Within EV93, a Pb-for-Ge substitution (site 2 of 2) in Ag4CdGe2S7 [No. 9] (1 out of 4) is found to have a theoretical maximum gap around the Fermi energy of 0.770 eV and a theoretical E_gap (HOMO-LUMO) of 0.543 eV.

Within DFT-HSE06, a Fe-for-Mn substitution in quadruple perovskite CaCu3Mn4O12 [No. 204] (Fe doping level: 25%) (remark: doubtful: the moment doesn't fit the electron count, so bands are partly filled on this k-mesh) is found to have a theoretical maximum gap around the Fermi energy of 1.053 eV, a theoretical E_gap (HOMO-LUMO) of 0.000 eV, a net spin magnetization integrated over the cell of 10.75 Bohr magnetons and a largest local spin magnetic moment μ_spin of 3.906 Bohr magnetons.

BiTe2 [No. 12] was studied in r2SCAN+D3(BJ), where its theoretical maximum gap around the Fermi energy equals 0.511 eV and its theoretical E_gap (HOMO-LUMO) equals 0.511 eV.

As measured, undoped V2O5 (layered bulk V2O5, Pmmn) has an optical gap of 2.35 eV (optical measurement from earlier literature). Co substituting for V in B-V2O5 [C2/c] (1 in 8) was studied in B3PW91, where its theoretical maximum gap around the Fermi energy equals 2.203 eV, its theoretical E_gap (HOMO-LUMO) equals 2.203 eV, its net spin magnetization integrated over the cell equals 2 Bohr magnetons and its largest local spin magnetic moment μ_spin equals 1.003 Bohr magnetons.

A Co-for-Ni substitution in Rb3NiO2 [No. 136] (1 out of 4) was studied in DFT-HSE06, where its theoretical maximum gap around the Fermi energy equals 2.349 eV, its theoretical E_gap (HOMO-LUMO) equals 2.349 eV, its net spin magnetization integrated over the cell equals 5 Bohr magnetons and its largest local spin magnetic moment μ_spin equals 1.878 Bohr magnetons.

A P-for-O substitution (site 4 of 5) in Bi2Se3O10 [No. 15] (1 out of 20) was studied in DFT-HSE06, where its theoretical maximum gap around the Fermi energy equals 2.312 eV, its theoretical E_gap (HOMO-LUMO) equals 2.312 eV, its net spin magnetization integrated over the cell equals 1 Bohr magnetons and its largest local spin magnetic moment μ_spin equals 0.481 Bohr magnetons.

A neutral Ru vacancy in Ba2RuN2 [I4/mmm] (25-atom cell) was studied in DFT-r2SCAN, where its theoretical maximum gap around the Fermi energy equals 0.458 eV and its theoretical E_gap (HOMO-LUMO) equals 0.000 eV.

Within DFT-HSE06, CaBi2ZrO6 [No. 146] is found to have a theoretical maximum gap around the Fermi energy of 4.414 eV and a theoretical E_gap (HOMO-LUMO) of 4.414 eV.

Within DFT-PBEsol, Ge3Sn2SiN8 [No. 6] is found to have a theoretical maximum gap around the Fermi energy of 1.404 eV and a theoretical E_gap (HOMO-LUMO) of 1.404 eV.

Within DFT-PBEsol, TaCoSi [No. 216] is found to have a theoretical maximum gap around the Fermi energy of 1.250 eV and a theoretical E_gap (HOMO-LUMO) of 1.250 eV.

Al2NP [No. 26] was studied in DFT-HSE06, where its theoretical maximum gap around the Fermi energy equals 1.336 eV and its theoretical E_gap (HOMO-LUMO) equals 1.336 eV.

Within DFT-r2SCAN, a Se-for-Cl substitution in CsYSnCl6 [No. 149] (Se doping level: 2.78%) is found to have a theoretical maximum gap around the Fermi energy of 2.501 eV and a theoretical E_gap (HOMO-LUMO) of 0.673 eV.

Measurements on undoped In2S3 (β, I41/amd) find a band gap of 2.1 eV (indirect). Within GW (G0W0 from r2SCAN), an As-for-In substitution in ε-In2S3 (1 out of 12) is found to have a theoretical maximum gap around the Fermi energy of 1.444 eV and a theoretical E_gap (HOMO-LUMO) of 1.444 eV.

Measurements on undoped SrCu2O2 (I41/amd) find a band gap of 3.3 eV. A B-for-Cu substitution in SrCu2O2 [No. 141] (1 out of 12) was studied in PBE0, where its theoretical maximum gap around the Fermi energy equals 2.885 eV and its theoretical E_gap (HOMO-LUMO) equals 2.885 eV.

Br substituting for O (4-fold site) in Ca2ZnO3 [Cmc21] (1 in 24) was studied in DFT-r2SCAN, where its theoretical maximum gap around the Fermi energy equals 2.698 eV and its theoretical E_gap (HOMO-LUMO) equals 0.000 eV.

A neutral I monovacancy (site 2 of 3) in Na4AgI5 [No. 166] (30 atoms/cell) was studied in HISS, where its theoretical maximum gap around the Fermi energy equals 2.841 eV, its theoretical E_gap (HOMO-LUMO) equals 0.302 eV, its net spin magnetization integrated over the cell equals 1 Bohr magnetons and its largest local spin magnetic moment μ_spin equals 0.033 Bohr magnetons.